compound  space group  system  method  result  expt.
MnGe  P6/mmm  on the lattice of MnSn  HISS  electronic DOS in a window of about ±0.2 eV centered on the Fermi energy 0.338 states/eV per atom; spin polarization ratio near the Fermi energy 8.68 %; largest local spin magnetic moment μ_spin 4.526 μ_B  unstrained MnGe (B20 cubic, P213): ordered moment = 1.83 μB (for Mn, 10 K, neutron powder diffraction)
Sr2Ni3  Immm  -  AM05  electronic DOS in a window of about ±0.2 eV centered on the Fermi energy 0.644 states/eV per atom  -
titanium digermanide  Fddd  same cell size and shape as TiSi2  r2SCAN  electronic DOS in a window of about ±0.2 eV centered on the Fermi energy 0.313 states/eV per atom; Drude plasma energy ħω_p averaged over directions 5.426 eV; orientation-averaged ρλ product 12.68 10⁻¹⁶ Ω m²  -
TiAgZn  P-6m2  -  HSE06  electronic DOS in a window of about ±0.2 eV centered on the Fermi energy 0.465 states/eV per atom; mean Fermi velocity ⟨vF⟩ 4.443 10⁵ m/s; G_VRH 38.37 GPa; E_VRH 103.2 GPa; C11 205.6 GPa; C12 68.76 GPa  -